r2SCAN+rVV10 gives the (01-15) surface of MgAlSbSe (space group R3m) (remark: may be polar) a surface energy of 0.88 J/m².

r2SCAN meta-GGA predicts that Nd(OH)3 (space group P63/m) (remark: 4f moments left out) has a magnetization M of 0.00 μB per atom.

r2SCAN+rVV10 predicts that Cd7Te6S (space group R3m, no. 160) has a magnetization M of 0.00 μB per atom.

r2SCAN meta-GGA predicts that the Sc2AsS(001) surface (space group I41/amd, no. 141) has a molecular NH3 adsorption energy (DFT, r2SCAN) of -0.83 eV.

AMSET in r2SCAN gives Ag15InAl16Se24S8 (space group P1, no. 1) (temperature: 300, carriers: electrons, doping: 19) a μ_e (AMSET, 300 K) of 140 cm²/(V s), a thermoelectric power from AMSET for 10¹⁹ electrons/cm³ at 300 K of -145 μV/K and a (S²σ)_max (n-type, T = 300 K, AMSET) of 5.9 μW/(cm K²).

r2SCAN meta-GGA gives a (11-20)-oriented surface of Ca4Al6O12(O2) (space group R3m, no. 160) a surface energy of 1.30 J/m².

r2SCAN+rVV10 predicts that the TlSc2S3(0001) surface (space group P-3m1, no. 164) has a work function of 2.62 eV.

r2SCAN+rVV10 gives LiSrSb (space group Pnma, no. 62) a magnetization M of 0.00 μB per atom.

r2SCAN meta-GGA gives TlYCdS3 (space group Cmcm, no. 63) a volume of 26.1 Å^3/atom.

r2SCAN meta-GGA predicts that Sr3EuSn12O16 (space group P-6, no. 174) (remark: the magnetic order is undecided) has a magnetization M of 0.22 μB per atom.

r2SCAN meta-GGA predicts that Sc8SbO4(AsO4)7 (space group I-42m) has a magnetization M of 0.00 μB per atom.

r2SCANh predicts that Ca2ZrO3 (space group P63/mmc, no. 194) has a volume of 12.8 Å^3/atom.

r2SCAN+rVV10 predicts that CaMgP8 (space group P-1) has a magnetization M of 0.00 μB per atom.

r2SCAN+rVV10 predicts that Tl13Sb5O2 (space group P-1, no. 2) has a formation energy of -0.25 eV atom⁻¹.

In experiments on TaSbO4 (Pna21), the band gap is 3.7 eV (powder, diffuse reflectance). r2SCAN meta-GGA gives TaSbO4 (space group Cc, no. 9) a calculated minimum direct energy gap of 3.06 eV.

r2SCAN meta-GGA predicts that Pd2MnIn (space group Fm-3m) has a shear modulus μ of 34 GPa and an E of 95 GPa.

r2SCAN meta-GGA predicts that Al5Si18C20PN4 (space group Pm, no. 6) has an energy above the convex hull of competing phases of 45 meV atom⁻¹.

r2SCAN meta-GGA gives the Zr5Te4(120) surface (space group I4/m, no. 87) a work function of 3.53 eV.

HSE06 hybrid DFT predicts that Sr2ZnO3 (space group C2/c, no. 15) has a calculated electronic band gap of 4.18 eV.

HSE06 hybrid DFT predicts that Sr7Ag24BeF48 (space group P1) has a calculated minimum direct energy gap of 0.60 eV.

r2SCAN meta-GGA predicts that Hf3Ti3C2N3 (space group P1, no. 1) has a magnetization M of 0.00 μB per atom.

HSE06 hybrid DFT predicts that CuZnAl2Si3BN8 (space group Pc, no. 7) has a calculated minimum direct energy gap of 4.32 eV, a crystal density of 4.29 g/cm^3 and an energy above the convex hull of competing phases of 106 meV atom⁻¹.

r2SCAN meta-GGA gives Ti6RuTe2 (space group P-62m, no. 189) a magnetization M of 0.00 μB per atom.

r2SCAN meta-GGA gives stannite Cu2BeSnS4 a crystal density of 4.34 g/cm^3, an energy above the convex hull of competing phases of 26 meV atom⁻¹ and a crystal binding energy relative to isolated atoms of 3.93 eV atom⁻¹.

r2SCAN meta-GGA gives AuTa14C7S14 (space group R-3, no. 148) a crystal density of 8.23 g/cm^3, an energy above the convex hull of competing phases of 36 meV atom⁻¹, a crystal binding energy relative to isolated atoms of 6.83 eV atom⁻¹ and a N(E_F) of 0.29 per eV per atom.

r2SCAN+U predicts that Sr4U2O9 (space group P21/c, no. 14) (remark: the magnetic order is undecided) has a largest atom-resolved magnetic moment of 0.93 μB, a magnetisation μ_0M of 0.05 T and an energy by which FM order is favored over the best competing order of -3 meV per magnetic atom.

r2SCAN meta-GGA predicts that Cs2Na10Pt13Cu10 (space group C2/m) has a volume of 19.0 Å^3/atom.

r2SCAN+U+rVV10 predicts that the NaNi2CoO6(001) surface (space group P2/m, no. 10) (non-spin-polarized) (remark: may be polar) has a surface energy of 0.48 J/m².

When GaSe (P-6m2) is measured, the formation enthalpy is -159 kJ/mol (298 K). vdW-DF-cx gives β-gallium selenide a formation energy of -0.55 eV atom⁻¹.

DFT (PBEsol) predicts that LaRh2B2 (space group I4/mmm) has a formation energy of -0.65 eV atom⁻¹.

r2SCAN meta-GGA gives Zr15WO9N16 (space group R3) a K_0 of 205 GPa.

r2SCAN meta-GGA gives Hf4GaSn2N2 (space group P63/mmc, no. 194) a calculated electronic band gap of 0.00 eV.